Simulation summary

At the PBE level, BaBiLiS₃ [Cmcm] shows a formation enthalpy of -1.2 eV atom⁻¹.

At the r2SCAN level, ordered ScIn₀.₅Al₀.₅ [Fm3̄m] shows a volume of 21 Å³ per atom.

According to r2SCAN+rVV10, PS₄V [C2/m] has a formation enthalpy of -0.7 eV atom⁻¹.

At the r2SCAN level, Ni₃SiV₂ [R3̄m] shows a largest local moment of 1.59 μB, a saturation magnetisation μ_0M_s of 0.00 T, a Fermi-level spin polarization magnitude of 0.0 % and a ferromagnetic stabilization energy relative to the lowest competing magnetic order of -12 meV per magnetic atom.

At the r2SCAN level, CaGeO₅Zr [P1̄] shows a density of 4.43 g/cc, a formation energy ΔE_cp relative to the most competing phases of 10 meV atom⁻¹ and an E_coh of 6.21 eV atom⁻¹.

At the r2SCAN level, FeNb₂Si₂ [P4/mbm] shows a net magnetization of 0.0 μB per atom.

According to PBE, AsSb₃Sr₂Zn₂ [I4mm] has a formation enthalpy of -0.6 eV atom⁻¹.

At the r2SCAN+rVV10 level, K₂P₄S₁₁ [P1] shows a density of 2.26 g/cc, a formation energy ΔE_cp relative to the most competing phases of 15 meV atom⁻¹ and an E_coh of 3.46 eV atom⁻¹.

At the r2SCAN level, NiO₆VY₂ [P2₁/c] shows a net magnetization of 0.0 μB per atom.

At the HSE06 level, Fe₂MgO₄ [Cmcm] shows a calculated smallest direct band-gap energy E_g,dir of 3.32 eV, a density of 4.90 g/cc and a formation energy ΔE_cp relative to the most competing phases of 114 meV atom⁻¹. When Fe2MgO4 (spinel, Fd-3m) is measured, the density is 4.547 g/cm³ (X-ray).

According to r2SCAN+rVV10, TlSbO3 [P-3] has a volume of 19 Å³ per atom. When TlSbO3 (P6322) is measured, the volume is 17.40 Å³/atom (diffraction).

At the r2SCAN+U+rVV10 level, Cl₇Co₂Cs₃O₄ [Amm2] shows a largest local moment of 2.66 μB, a saturation magnetisation μ_0M_s of 0.00 T and a ferromagnetic stabilization energy relative to the lowest competing magnetic order of -4 meV per magnetic atom.

According to r2SCAN+rVV10, BrGa [Pnma] has a volume of 26 Å³ per atom.

According to r2SCAN+rVV10, MnP-type NiSi has a volume of 12 Å³ per atom. Experimentally, it has a volume of 12.10 Å³/atom (diffraction).

According to r2SCAN, LiN₂Nb [P3] has a formation enthalpy of -1.1 eV atom⁻¹.

At the r2SCAN level, AlNiZr [P6̄2m] shows a G-modulus of 78 GPa and a modulus of elasticity of 199 GPa.

At the PBE level, Cl₆K₂MnV [P2₁/c] shows a largest local moment of 4.32 μB, a saturation magnetisation μ_0M_s of 0.10 T and a ferromagnetic stabilization energy relative to the lowest competing magnetic order of -22 meV per magnetic atom.

According to r2SCAN+rVV10, K2PdSb2 [Cmcm] has a formation enthalpy of -0.6 eV atom⁻¹.

At the optB86b-vdW level, BaTcSi [P4/nmm] shows a net magnetization of 0.0 μB per atom.

According to r2SCAN, RuOsTe4 [P2/m] has an energy liberated on incorporation of O₂ of 3.06 eV per molecule and a gravimetric O₂ uptake in the first step of 12.0 %.

According to GW (G0W0 from r2SCAN), Ba₄F₂O₃ [C2/m] has a calculated bandgap of 4.8 eV.

At the r2SCAN level, Co3Ga2Al [P4/mmm] shows a G-modulus of 109 GPa and a modulus of elasticity of 271 GPa.

According to PBE, Ba6EuTe7 [R-3] has a density of 5.18 g/cc, a formation energy ΔE_cp relative to the most competing phases of 11 meV atom⁻¹ and an E_coh of 3.94 eV atom⁻¹.

At the r2SCAN+U level, AlO₁₀V₅ [P1̄] shows a volume of 10 Å³ per atom.

At the r2SCAN level, orthorhombic Ge₂Mo shows a G-modulus of 124 GPa and a modulus of elasticity of 301 GPa.

At the r2SCAN+U level, CrO [P2/c] shows a saturation magnetisation μ_0M_s of 0.00 T and a ferromagnetic stabilization energy relative to the lowest competing magnetic order of -167 meV per magnetic atom.

According to r2SCAN+rVV10, Hf₂S [P6₃/mmc] has a volume of 19 Å³ per atom.

According to r2SCAN, Cs2BaGe4 [P3m1] has a volume of 51 Å³ per atom.

According to r2SCAN, HfOs₂Sc [Fm3̄m] has a formation enthalpy of -0.6 eV atom⁻¹.

At the PBE+U linear response level, MnTe [P4/nmm] (transition: Néel) shows a Curie-Weiss temperature from linear response of -1138 K, an energy width of the spin-wave dispersion from a linear-response (LR) calculation of 78 meV and a spin-wave velocity (linear response) of 24.6 km s⁻¹. Measurements on MnTe (hexagonal, P63/mmc) find a Curie-Weiss temperature of -690 K (polycrystal, magnetic susceptibility).

According to PBEsol, Ba₂BiLaO₆ [Fm3̄m] has a formation enthalpy of -2.4 eV atom⁻¹.

At the r2SCAN level, Ag2HgS2 [P21/c] shows a density of 6.67 g/cc, a formation energy ΔE_cp relative to the most competing phases of 30 meV atom⁻¹ and an E_coh of 2.56 eV atom⁻¹. Experimentally, it has a density of 7.85 g/cm³ (imiterite).